Computed values

We ran DFT (r2SCAN) on WO3 (Pm-3m) (+0.5% biaxial strain in the (001) plane) and found that its volume is 13.9 Å^3/atom. In the lab, unstrained WO3 (P21/c) shows a volume of 13.22 Å³/atom (diffraction).